formula; space group; system; functional; remark; result; experiment
BaSc2S2Se2; #66; -; MACE-MPA-0 (machine-learned potential); -; "Voigt–Reuss–Hill shear modulus 12.39 GPa; polycrystalline Young's modulus (Hill) 32.39 GPa; VRH Poisson's ratio 0.307; speed of sound (longitudinal, polycrystalline) 3.579 km/s; transverse sound velocity v_t of the polycrystalline aggregate 1.888 km/s; Debye characteristic temperature from elastic data 200.8 K"; -
LaYC4; #65; -; PBEsol; -; "density of states within about 0.4 eV of the Fermi energy 0.304 states/eV per atom; maximum phonon frequency at Γ (simulation cell) 1673 1/cm; mixing enthalpy with respect to I4/mmm YC2 and I4/mmm LaC2 46.51 meV atom⁻¹"; -
MgHgSe2; #115; -; PET-OMat-S (machine-learned potential); -; "lowest optical phonon frequency at Γ (imaginary shown as negative) 38.76 1/cm; directionally averaged lattice thermal conductivity κ_L at 300 K 1.751 W/m-K; phonon thermal conductivity perpendicular to the c-axis at 300 K 2.015 W/m-K; c-axis lattice thermal conductivity at 300 K 1.224 W/m-K; direction-averaged lattice contribution to the thermal conductivity at 300 K with every element isotopically pure 1.776 W/m-K"; -
W3MoS3Se5; P3m1; +1% biaxial strain in the (0001) plane; r²SCAN+D3(BJ); -; "a 3.279 Å; c lattice constant 25.54 Å; mass density 7.948 g/cm3; ⟨d_NN⟩ 2.474 Å; minimum first-shell distance around Se 2.520 Å; longest Se bond length in the first coordination shell 2.532 Å"; -
Mn4Pd3Ni; #123; -; PBEsol; without LO-TO splitting; ω_max(Γ) 251 1/cm; -
LiAg2Ga3O6; #12; -; PBEsol; doubtful: the cell and its end members may not have kept one structure; mixing enthalpy with respect to R-3m AgGaO2 and R-3m LiGaO2 77.72 meV atom⁻¹; -
KLaSnF6; #143; -; PBEsol; -; formation energy per atom -3.22 eV atom⁻¹; -
Au3NbTe4; #215; -1% biaxial strain parallel to (110); PBEsol; without LO-TO splitting; ω_max(Γ) 226 1/cm; -
Sn5Ge2Si3; #160; under an applied pressure of 3 GPa; PBEsol; -; "a 4.162 Å; c lattice constant 52.43 Å; mass density 5.215 g/cm3; ⟨d_NN⟩ 2.528 Å; minimum first-shell distance around Ge 2.505 Å; longest Ge bond length in the first coordination shell 2.617 Å"; -
Cs2ZnF4; I4/mmm; -; HSEsol+SOC; -; "theoretical direct band gap 7.735 eV; Voigt–Reuss–Hill shear modulus 15.75 GPa; polycrystalline Young's modulus (Hill) 41.16 GPa; C11 65.29 GPa; C12 28.83 GPa; C13 21.41 GPa"; -
LiBeP; #129; uniaxial [001] strain of -0.75%; PBEsol+D3(BJ); -; "directionally averaged hole effective mass (harmonic mean) 0.345 m₀; strain energy E_s 0.314 meV atom⁻¹; σ (uniaxial, tension positive) -0.934 GPa"; -
RbNa2SbO4; #121; -; PBEsol; -; "lowest optical phonon frequency at Γ (imaginary shown as negative) 92.21 1/cm; one-third of the trace of the high-frequency dielectric tensor 2.908; orientationally averaged refractive index in the long-wavelength limit 1.705; refractive index difference n_e − n_o 0.018"; -
Nb3Bi; #223; -; LDA; -; V/N 18.6 A^3/atom; -
CdAl4Sb4Se; R3m; -; HSE06; -; theoretical electronic band gap 1.52 eV; -
Pb2Sb2O4IBr; #6; -; PBEsol; -; theoretical electronic band gap 2.23 eV; -
CaAgSI; #166; -; SCAN; -; m_e* 0.41 m₀; -
WNi3Pd; Cm; -; rVV10; -; density of states within about 0.4 eV of the Fermi energy 0.939 states/eV per atom; -
ZrRuAl2; #63; -; r2SCAN; -; density of states within about 0.2 eV of the Fermi energy 0.800 states/eV per atom; -
InBiO3; R-3; -; PBEsol; without LO-TO splitting; ω_max(Γ) 532 1/cm; -
FrFeF6; R-3m; on the lattice of FrRuF6; HSE06; doubtful: two programs disagree under PBEsol; maximum atom-resolved spin moment 2.630 Bohr magnetons; -
HfCdGa2; #123; -; r2SCAN; -; theoretical electronic band gap 0.00 eV; -
Ca2AuMg; #123; -; r²SCAN+SOC; -; formation energy per atom -0.39 eV atom⁻¹; -
Sn3SSe5; #156; -; DSH; -; theoretical electronic band gap 1.56 eV; Sn3SSe5 (alloy, P-3m1): optical gap = 1.41 eV (300 K, piezoreflectance)
Ba2Al3GaSe8; Pm; -; PBEsol; -; static ε_r 9.2; -
Sc2MnNbO7; #8; -; PBEsol; -; V/N 13.3 A^3/atom; -
SrPdP; #187; -; r2SCAN; -; "a 4.134 Å; c lattice constant 4.468 Å; mass density 5.650 g/cm3; ⟨d_NN⟩ 2.681 Å"; -
Rb2TlPO4; Imm2; -; r2SCAN; -; "mass density 5.159 g/cm3; ⟨d_NN⟩ 1.974 Å; a 5.824 Å; cell parameter along the b axis 8.322 Å; c lattice constant 6.246 Å; ⟨d⟩ from the Rb site to its 7 NNs 2.982 Å"; -
InGa3P2As2; #6; -; PET-OMat-S (machine-learned potential); -; V/N 23.7 A^3/atom; -
Sc2GeTe; #160; -; PET-MAD-S 1.6 (machine-learned potential); -; "Voigt–Reuss–Hill shear modulus 38.07 GPa; polycrystalline Young's modulus (Hill) 94.90 GPa; C11 105.2 GPa; C12 27.00 GPa; C13 45.91 GPa; C33 119.4 GPa"; -
Nb2InC; #166; -; HSE06; doubtful: it includes the strain energy of another functional's geometry; formation energy per atom -0.52 eV atom⁻¹; -
ZrAuHg4; #191; -; SevenNet-l3i5 (machine-learned potential); -; "C44 4.64 GPa; VRH Poisson's ratio 0.452; speed of sound (longitudinal, polycrystalline) 2.481 km/s; transverse sound velocity v_t of the polycrystalline aggregate 0.732 km/s; Debye characteristic temperature from elastic data 89.22 K"; -
Ni3Sn; #139; -; MACE-MPA-0 (machine-learned potential); -; formation energy per atom -0.16 eV atom⁻¹; Ni3Sn (MgCd3 type, P63/mmc): formation enthalpy = -24.6 kcal/mol, or -0.267 eV/atom (298 K)